With HSE06@PBE, we obtain for mercury indium sulfide (HgIn2S4) (space group I-4) (pressure: 2 GPa) a computed energy gap of 1.95 eV. Experimentally, HgIn2S4 (spinel, Fd-3m) at ambient pressure has a band gap of 2.0 eV.
With rigid-ion Morse (force field), we obtain for gadolinium oxide (Gd2O3) (space group P-4m2) a volume per atom of 17.7 Å^3/atom. Experimentally, Gd2O3 (Ia-3) has a volume of 15.70 Å³/atom (diffraction).
With DFT-PBEsol, we obtain for BeCo intermetallic (space group Pm-3m) a volume per atom of 8.6 Å^3/atom. In the lab, it shows a volume of 8.85 Å³/atom (diffraction).
With DFT (LDA), we obtain for a nanosheet of arsenic (As) a work function φ of 4.15 eV.
Calculations on Nb5P6 (space group P63/mcm) with PET-OMat-S (machine-learned potential) yield a minimum optical phonon frequency ω_min at the Γ point (imaginary modes negative) of -55.77 cm-1.
With DFT-PBEsol, we obtain for NaMgGa8 intermetallic (space group C2/m) (remark: doubtful) a DOS near E_F (about ±0.2 eV) of 0.260 states/eV per atom.
Calculations on β-H2CoO2 ((0001) in-plane biaxial strain of -0.8%) with optB88-vdW yield a spin polarisation in the vicinity of the Fermi level of -99.92 %, a maximum spin magnetic moment on a single atom of 2.613 Bohr magnetons, a ΔE vs. the undeformed cell of 0.135 meV/atom and an average in-plane stress (tensile positive) of -1.406 GPa.
With rev-vdW-DF2, we obtain for PbMgO2 (lead magnesium oxide) (space group P4mm) a ΔE_f of -1.80 eV per atom.
With DFT-PBEsol, we obtain for scandium tantalate (ScTaO4) (space group P-4m2) (pressure: 5 GPa) (remark: doubtful) a conduction-band effective mass of 0.63 m_0.
Calculations on RhCo3Pt (space group R3m) with MACE-MPA-0 (machine-learned potential) yield a compression modulus of 212 GPa.
Calculations on Mn2SbPb (space group P-6m2) (+2% biaxial strain in (0001), no Poisson relaxation) with DFT-PBE yield a DOS near E_F (about ±0.2 eV) of 0.524 states/eV per atom, a mean Fermi speed of 5.075 10⁵ m/s, a spin polarisation in the vicinity of the Fermi level of -8.66 %, a maximum spin magnetic moment on a single atom of 3.423 Bohr magnetons and an average in-plane stress (tensile positive) of 2.390 GPa.
With DFT (LDA), we obtain for Ta2PdS6 (space group C2/m) (remark: doubtful: it includes the strain energy of another functional's geometry) a ΔE_f of -1.01 eV per atom.
Calculations on Rh (space group Fm-3m) with DFT-PBE yield a volume per atom of 14.2 Å^3/atom. In the lab, it shows a volume of 13.75 Å³/atom (diffraction).
Calculations on β-tridymite silica with DFT-PBE yield a computed minimum direct band gap of 5.906 eV. In experiments on SiO2 (P42/mnm), the optical gap is 8.75 eV (single crystal, 290 K, optical absorption threshold).
Calculations on Zn4Ga2O7 (zinc gallium oxide) (space group P6_3/mmc) with revTPSS (remark: doubtful: it includes the strain energy of another functional's geometry) yield a ΔE_f of -1.54 eV per atom.
With DFT (LDA), we obtain for ScGe2InTe5 (space group P3m1) a ΔE_f of -0.43 eV per atom.
With MACE-MPA-0 (machine-learned potential), we obtain for CuZn2O3 (copper zinc oxide) (space group P3m1) (remark: without LO-TO splitting) a highest phonon wavenumber at q = 0 (without LO–TO splitting) of 461 cm-1.
With DFT-PBE, we obtain for Zr3Si3N8 (space group R-3m) an orientationally averaged effective hole mass (harmonic average) of 0.644 m_0.
Calculations on SnTiSi2O8 (space group I-4m2) with DFT-PBE yield a volume per atom of 10.6 Å^3/atom.
With SevenNet-0 (machine-learned potential), we obtain for zinc tin nitride (ZnSnN2) (space group R3m) a volume per atom of 14.1 Å^3/atom.
With r2SCAN+D4, we obtain for ZnHgS2 (space group P-4m2) an orientationally averaged effective hole mass (harmonic average) of 0.251 m_0.
Calculations on 1T-hafnium diselenide ((0001) in-plane biaxial strain of -1.5%) with PBE+D3(BJ) yield an a of 3.659 Å, a cell length c of 6.100 Å, a calculated density of 7.897 g/cm^3, a mean nearest-neighbour distance of 2.658 Å, a smallest first-neighbour distance of hafnium of 2.658 Å and a maximum distance from Hf to its first-shell neighbors of 2.658 Å. As measured, unstrained HfSe2 (CdI2 type, P-3m1) has a = 3.748 Å. As measured, unstrained HfSe2 (P-3m1) has a density of 7.46 g/cm³.
With DFT (LDA), we obtain for InGaNAs (space group R3m) a DOS near E_F (about ±0.2 eV) of 0.318 states/eV per atom, a shear modulus (VRH average) of 22.57 GPa, a Hill Young's modulus E_H of 61.70 GPa, a stiffness matrix element C11 of 93.91 GPa, a stiffness matrix element C12 of 49.30 GPa and a stiffness matrix element C13 of 71.75 GPa.
Calculations on willemite-II Si3N4 (space group I-43d) (+1.12% shear strain between [001] and [110]) with DFT-PBE yield a computed minimum direct band gap of 4.137 eV. When unstrained Si3N4 (c (cubic), Fd-3m) is measured, the band gap is 4.8 eV.